the bands' velocities (r2SCAN, with PBEsol's spin-orbit correction) predicts that orthorhombic Ta3B4 (space group Immm, no. 71) (spin-orbit: if heavy) has a plasma energy in r2SCAN, with any correction for spin-orbit coupling of 5.77 eV.
r²SCAN gives BaLa4Si3O13 (space group P-6) a lattice thermal conductivity along a at 300 K by the Boltzmann equation in r2SCAN of 2.15 W/(m K), a lattice thermal conductivity along b at 300 K by the Boltzmann equation in r2SCAN of 2.15 W/(m K), a lattice thermal conductivity along c at 300 K by the Boltzmann equation in r2SCAN of 1.83 W/(m K), a free path beyond which half of the heat is carried at 300 K by the Boltzmann equation in r2SCAN of 39.7 nm, a mean lattice thermal conductivity with one isotope of each element at 300 K by the Boltzmann equation in r2SCAN of 2.05 W/(m K) and a share of the heat-carrying phonons' scattering that is by four-phonon collisions at 300 K by the Boltzmann equation in r2SCAN of 10.9 %.
HSE06 with spin-orbit coupling where it matters, at 300 K predicts that monoclinic Zr4Hf3ThTeS23 (space group Pm, no. 6) (carriers: holes) has a density-of-states mass of the holes in HSE06 of 1.33 mₑ.
r2SCAN+rVV10 gives tetragonal Cd2PCl (space group I-42d, no. 122) a net magnetic moment of 0.00 μB per atom.
phonons alone in r2SCAN, at 300 K gives hexagonal InNi3GeSi (space group P-6m2, no. 187) (spin-orbit: if heavy) a phonon-limited resistivity at 300 K in r2SCAN, with any correction for spin-orbit coupling of 14.80 μΩ cm and a mean free path of electrons at 300 K in r2SCAN, with any correction for spin-orbit coupling of 10.9 nm.
r2SCAN+D4 predicts that hexagonal Hf4AsN4Br2 (0001) (space group P6_3/mmc, no. 194) has a surface energy of 0.10 J/m².
r²SCAN gives tetragonal Pt5SiSb (space group P4/mmm, no. 123) (remark: with spin-orbit coupling) an energy above competing phases of 57 meV/atom.
r²SCAN predicts that WB (space group Pnma) has a volume of 10.4 Å³ per atom. In experiments on WB (I41/amd), the volume is 10.27 Å³/atom (diffraction).
r2SCAN, for the best-conducting or the mean polarisation gives orthorhombic Sc3GeSe2 (space group Immm, no. 71) (remark: above a zero of ε1 at 1.04 eV that is too damped to count) an energy of the lowest plasmon for the best-conducting or the mean polarisation of 17.97 eV.
r²SCAN gives tetragonal NiNb2 (110) (space group P4_2/mnm, no. 136) a surface energy of 2.55 J/m².
PBEsol gives antifluorite diiridium phosphide a shear modulus of 103 GPa and a Young's modulus of 278 GPa.
HSE06 predicts that triclinic Ga3In3TeSe5Cl6 (space group P-1, no. 2) has a calculated least direct gap of 3.32 eV, a density of 3.79 g/cm³ and an energy above competing phases of 13 meV/atom.
rev-vdW-DF2 gives monoclinic Sb2Te7 (space group C2/m, no. 12) (no spin) a density of 6.57 g/cm³ and a states at Fermi level of 0.422 per eV per atom.
r²SCAN gives hexagonal Zn2Nb (0001) (space group P6_3/mmc, no. 194) a surface energy of 2.13 J/m².
r2SCAN+rVV10 gives monoclinic Bi2NbRb7Sb2 (space group P2_1, no. 4) a formation energy of -0.46 eV per atom.
r²SCAN gives tetragonal Nb2ScC2N (space group I4/mmm, no. 139) a net magnetic moment of 0.00 μB per atom.
r2SCAN+rVV10 gives the (10-17) surface plane of rhombohedral TlBiSe2 (thallium bismuth diselenide) (space group R-3m, no. 166) a surface energy of 0.39 J/m².
r²SCAN gives tetragonal Nb13ZrN (001) (space group P4/nmm, no. 129) a work function of 2.95 eV.
r2SCAN+U gives monoclinic Ta2TiCoO8 (space group C2/m, no. 12) a bulk modulus of 211 GPa.
r2SCANh gives orthorhombic Ta2Ba3O5N2 (space group Cmc2_1, no. 36) (remark: without LO-TO splitting) a highest zone-center phonon frequency of 952 cm⁻¹.
r²SCAN gives Cu3AsS2 (space group Imm2) a formation energy of -0.13 eV per atom.
r²SCAN predicts that monoclinic MoTaCuO6 (space group P2_1, no. 4) has a formation energy of -2.15 eV per atom.
r²SCAN predicts that cubic Ta4Ba3KO12 (space group Im-3m, no. 229) has a shear modulus of 112 GPa and a Young's modulus of 283 GPa.
phonons at Γ and the response to a field (r2SCAN+rVV10) predicts that monoclinic Cd2SbAs (space group P2_1/c, no. 14) (temperature: 600, bands: hse06, carriers: holes, doping: 19) has a static permittivity, as AMSET was given it of 30.0 and a polar phonon's effective energy of 10 meV.